Crystal, Space group, System, measured, Functional, Result
TaPt2SSe5, No. 156, 1 GPa, -, r2SCAN+D3(BJ), change in cell volume -2.849 %
BaMnSO, No. 11, -, -, DFT (PBEsol), Debye temperature Θ_D from the average sound velocity 324.9 K
Pd2Cd5Ag, Cmmm, -, -, r2SCAN meta-GGA, lowest q = 0 optical phonon frequency ν_opt (minus sign if imaginary) 32.43 1/cm
PdCu, C2/m, -, PdCu (Pm-3m): volume = 13.34 Å³/atom (diffraction), r2SCAN+D3(BJ), atomic volume 13 A^3/atom